Calculated properties

YPdAs (P31m), Mg substituting for As (next to 3 Pd and 6 Y), 1 in 9 by MS-B86bl (remark: doubtful: it includes the strain energy of another functional's geometry) => ΔE_sub 3.88 eV
Sr3CoIrO6 (R-3c) by DFT-r2SCAN => cell length a 9.619 Å, lattice parameter c 11.01 Å; vs experiment: a = 9.598, c = 11.138 Å (4 K, neutron powder diffraction)
Pt2Pd3Zn2, (100) film, about 13 Å thick (on the ordered crystal's own axes), with Cu for the outermost Pd by DFT-HSE06 => calculated band-gap energy 0.00 eV
ZrCoZn (P21/m) by DFT-PBEsol => density of states within about 0.4 eV of the Fermi energy 0.637 states/eV per atom
Hf2Zr3N4 (P-3m1), (10-10) slab, 8.3 Å thin film by DFT-PBEsol => surface energy σ 2.65 J m-2
K3Na3Cd3SnPb2S12 (C2) by DFT-PBEsol (remark: doubtful: it relaxed to a cell whose proportions differ from the given one's by over 8%) => volume 26.8 Å³ per atom
Au5Sn4 (I4/m) by PET-OMat-S (machine-learned potential) => lowest Γ-point phonon frequency excluding acoustic modes (imaginary reported as negative) 31.91 cm⁻¹
KRuTeO6 (P312) by PBEsol+DMFT (remark: not the ground state) => maximum dynamically screened moment of a d shell in the paramagnetic state 2.381 μB, largest instantaneous d-shell moment m_inst 2.698 μB
WCuAl (P3112) by SevenNet-l3i5 (machine-learned potential) => volume 14.4 Å³ per atom
Mg5HfAg4 (P4/mmm), neutral Mg vacancy (site 2 of 3), 40-atom cell by BEEF-vdW => density of states within about 0.4 eV of the Fermi energy 0.479 states/eV per atom
CoPt2Ge4 (C2/m) by DFT-PBEsol => elastic-constant Debye temperature TD 331.4 K
Zr2GaC (P63/mmc) by SevenNet-0 (machine-learned potential) => Hill shear modulus 42.06 GPa, Young's modulus (Voigt–Reuss–Hill average) 113.0 GPa, C11 171.5 GPa, C12 81.13 GPa, C13 101.5 GPa, C33 174.9 GPa
Mg2SiO4 (P-3m1), Rh replacing Mg (site 1 of 2), site fraction 1/12 by DFT-r2SCAN => total magnetization of the cell 0.999 μB, maximum local spin moment 0.896 μB
ordered Hf0.375Zr0.625N (P-1), O replacing N (site 2 of 4), site fraction 1/16 by DFT-r2SCAN => cell length a 3.225 Å, lattice parameter b 5.612 Å, lattice parameter c 10.68 Å, average distance from the impurity site to the 6 nearest atoms 2.354 Å, ΔV/V (per-atom volumes) 0.124 %
Ba2LaRuO6 (P-1), N replacing O (site 3 of 3), site fraction 1/24 by DFT-PBEsol (remark: not the ground state; doubtful: the moment doesn't fit the electron count, so bands are partly filled on this k-mesh) => total magnetization of the cell 8.778 μB, maximum local spin moment 1.621 μB
La2NiGaO6 (C2/m), neutral O vacancy defect (site 1 of 2), 40 atoms/cell by DFT-PBEsol => average outward relaxation of the first-neighbor shell around the defect 0.004 Å, max. displacement of host atoms 0.161 Å
zircon-type HfSiO4, Rh replacing Hf, site fraction 1/8 by DFT-HSE06 => calculated largest eigenvalue gap in the neighborhood of the Fermi level 2.482 eV, calculated occupied-unoccupied gap 1.892 eV, total magnetization of the cell 1 μB, maximum local spin moment 0.616 μB; vs experiment: undoped HfSiO4 (amorphous): band gap 6.0 eV
ordered LiGaSTe0.5Se0.5 (P1) by DFT-HSE06 => mixing enthalpy with respect to Cc LiGaSTe and Cc LiGaSSe 5.223 meV atom⁻¹
6H-ZnS (P63mc), Re substituting for Zn (site 1 of 3), 1 in 18 by DFT-r2SCAN => calculated largest eigenvalue gap in the neighborhood of the Fermi level 1.244 eV, calculated occupied-unoccupied gap 0.000 eV; vs experiment: undoped ZnS (6H, P63mc): band gap 3.84 eV
Y5Au4Al (P4/mmm), (101) surface, 10.5 Å film by DFT-r2SCAN => density of states within about 0.2 eV of the Fermi energy 0.720 states/eV per atom
Cu3N (Pm-3m), W substituting for Cu, 1 in 24 by SOGGA (remark: doubtful: the moment doesn't fit the electron count, so bands are partly filled on this k-mesh) => total magnetization of the cell 1.446 μB, maximum local spin moment 0.817 μB
CaRu2As2 (I4/mmm) by DFT-r2SCAN => cell length a 4.184 Å, lattice parameter c 10.37 Å
Heusler LiNi2Ge, Zn replacing Ni, site fraction 1/16 by DFT-r2SCAN => density of states within about 0.4 eV of the Fermi energy 0.542 states/eV per atom
B19 TiPt (Pmma), (110) surface, 7.1 Å film by DFT-r2SCAN => WF 4.24 eV
Sr2Ca3Zn2 (C2/m) by HSE03 => calculated band-gap energy 0.00 eV
SrY2Ni4Ga2 (C2/m), (010) surface, 8.1 Å film by DFT-HSE06 => density of states within about 0.2 eV of the Fermi energy 0.585 states/eV per atom
Au5Cu4Ga2 (C2/m), (100) slab, 8.6 Å thin film by DFT-HSE06 (remark: doubtful: it includes the strain energy of another functional's geometry) => surface energy σ 1.14 J m-2
TlHClBr (Cm), (010) slab, 15.0 Å thin film by optB88-vdW => electron affinity (EA) 2.53 eV
Y2Co4GaGe3 (C222), Al replacing Ge (4-fold site), site fraction 1/9 by DFT-HSE06 (remark: doubtful: the cells may differ in a second way, such as a distortion that only some of them made, so their differences needn't come from the stated change) => ΔE_sub 0.04 eV
Cr2GaC (R3m) by DFT-PBEsol => volume 10.7 Å³ per atom
Ti4NbW3Cu4 (I4mm) by DFT-PBEsol => aggregate compressional wave velocity VP 5.213 km/s, transverse elastic wave velocity in the polycrystal 2.639 km/s, elastic-constant Debye temperature TD 361.2 K
BaSrIrBiO6 (P1) by DFT-HSE06 => magnetic moment per atom 0.20 μB/atom